Benchmark for C12H12Dy2N2O16 (P-1)

Volume
- calculated, r²SCAN+rVV10: 9.74 Å³/atom
- expt.: 10.18 Å³/atom (298 K, diffraction)